{"formula": "Rb2(O2)F2", "sg": "P2_1/c", "xc": "DFT-r2SCAN", "O magnetic moment [μB]": 0.57}
{"formula": "Y3RhIr2", "sg": "P4/mmm", "xc": "DFT-r2SCAN", "Ir magnetic moment [μB]": 0.23}
{"formula": "NaTlNiCl6", "sg": "P-31c", "xc": "r²SCAN+U+rVV10", "Ni magnetic moment [μB]": 1.69, "Cl magnetic moment [μB]": 0.04}
{"formula": "CrNi6Ir", "sg": "I4/mmm", "xc": "DFT-r2SCAN", "Cr magnetic moment [μB]": -2.49, "Ir magnetic moment [μB]": 0.35}
{"formula": "CsTlCuCl6", "sg": "C2", "xc": "r²SCAN+rVV10", "Cu magnetic moment [μB]": 0.58}
{"formula": "PaCoPN", "sg": "P4/nmm", "xc": "DFT-r2SCAN", "Pa magnetic moment [μB]": -0.03, "Co magnetic moment [μB]": 0.75}
{"formula": "L21 Co2NbAl", "measured": "ordered moment 0.67 μB (for Co)", "xc": "DFT-r2SCAN", "Co magnetic moment [μB]": 1.20, "Nb magnetic moment [μB]": -0.10}
{"formula": "LiSr2RuO6", "sg": "P2_1/c", "xc": "DFT-r2SCAN", "Ru magnetic moment [μB]": 0.55}